First-principles data

Crystal & Space group & Case & Functional & Result & observed \\
\hline
ZnGeAsP & Cc, #9 & - & a calculation of effective masses (r2SCAN on HSE06's structure, without spin-orbit coupling) & lowest hole effective mass in any crystal direction 0.28 mₑ; largest principal effective mass of holes 0.40 mₑ; splitting between the top two valence bands at the VBM 0.12 eV; smallest splitting between the lowest and next conduction bands near the conduction band minimum 0.00 eV; smallest energy separation to the next band among states near the valence band maximum 0.07 eV; mean m* of the heavier charge carrier (r²SCAN) 0.35 mₑ & - \\
CaPtAs & P63/mmc & - & r2SCAN meta-GGA & mean atomic volume 21.4 Å³ per atom & - \\
Mg$_2$PtSi & P6$_3$/mmc, #194 & - & r2SCAN meta-GGA & mean atomic volume 16.9 Å³ per atom & volume 16.73 Å³/atom (diffraction) \\
AgOsO2Cl2 & Amm2 & - & r2SCAN, from the optical spectrum & ħω_p (Drude) 4.45 eV & - \\
Pb2FeVO6 & Amm2 & - & r2SCAN+U & ρ 8.05 g/cm³ & - \\
NaTaO3 & R-3c & - & r2SCAN+rVV10 & mean atomic volume 11.7 Å³ per atom & NaTaO3 (Pnma): volume 12.54 Å³/atom (diffraction) \\
La4Ac2TlIn & I4/mmm & - & r2SCAN+rVV10 & net magnetization 0.00 μ_B/atom & - \\
Ga$_3$AsO$_6$ & Pm, #6 & - & r2SCAN, of the electrons alone, at long wavelengths & birefringence Δn 0.029; optical refractive index 1.908 & - \\
Bi(BF$_4$)F$_2$ & P2$_1$, #4 & - & r2SCAN+rVV10 & mean atomic volume 12.7 Å³ per atom & - \\
BiPSeS$_3$ & P$\bar{1}$, #2 & - & r2SCAN+D4 & ε(0) 20.3 & - \\
MgBe$_2$N$_2$ & P$\bar{3}$m1, #164 & - & r2SCAN meta-GGA & calculated E$_g$^dir 5.78 eV & - \\
Li4CeGe2 & R-3m & - & r2SCAN+rVV10 & formation energy from the elements -0.51 eV/atom & - \\
barium iodate & Cm, #8 & - & PBEsol, on the structure from optB86b-vdW & electronic dielectric constant calculated with PBEsol 3.78 & - \\
BaCuH3 & I4/mcm & - & r2SCAN meta-GGA & mean atomic volume 12.3 Å³ per atom & - \\
Ba$_2$GaO$_3$F & I4mm, #107 & - & r2SCAN+rVV10 & energy above the convex hull of competing phases 38 meV/atom & - \\
Zr$_3$In & I4/mmm, #139 & - & DFT (PBE) & charge-current spin polarization P$_j$ (majority spin positive) 0.0 % & - \\
HfSn$_2$S$_6$ & P$\bar{3}$1m, #162 & - & r2SCAN+rVV10 & net magnetization 0.00 μ_B/atom & - \\
BaCu2 & P6/mmm & - & DFT (PBE) & formation energy from the elements -0.04 eV/atom & - \\
Na$_3$C & P$\bar{3}$, #147 & - & r2SCAN+rVV10 & net magnetization 0.00 μ_B/atom & - \\
Sn$_2$SeS & Pmn2$_1$, #31 & start: r²SCAN & GW (G₀W₀@r2SCAN) & calculated band gap 1.08 eV & - \\
KAcSn$_2$O$_6$ & Cm, #8 & - & HSE06 hybrid DFT & calculated band gap 3.07 eV & - \\
sodium yttrium oxide & P6$_3$/mmc, #194 & carriers: electrons & a calculation of masses (PBEsol's bands fitted to HSE06's, without spin-orbit coupling) & minimum eigenvalue of the electron effective mass tensor at the HSE06 level 0.44 mₑ; effective mass m* of electrons along the axis of largest mass from the HSE06 hybrid functional 0.46 mₑ; electron density-of-states effective mass (HSE06) 0.44 mₑ; assured electron density-of-states effective mass (HSE06) 0.44 mₑ; N$_v$*K* (electrons, HSE06) 1.0; assured electron Fermi-surface complexity factor N$_v$*K* at the HSE06 level 1.0 & - \\
BaTa$_2$S$_4$ & Pbcm, #57 & no spin & r2SCAN+rVV10 & formation energy from the elements -1.62 eV/atom & - \\
Sn2SiSe4 & Pc & - & G0W0 with spin-orbit coupling & calculated band gap 1.94 eV & - \\